Computed values

crystal; space group; system; theory; remark; result; experiment
ordered Ge0.5Si0.5O2; Cmmm, #65; under 2 GPa; GW (G0W0 from PBE); -; calculated band gap E_g 5.2 eV; -
CdMnO2; R-3m, #166; +1.5% isotropic strain within the (0001) plane; revPBE; "not the ground state; doubtful"; "density of states within about 0.2 eV of the Fermi energy 0.139 states/eV per atom; spin polarization near E_F 85.12 %"; -
TaNbO5; Pm, #6; -; BLYP; -; calculated minimum direct band gap 2.340 eV; -
SrAgBi; P63/mmc; -; DFT (PBE); -; volume 31 Å3/atom; volume = 29.10 Å³/atom (diffraction)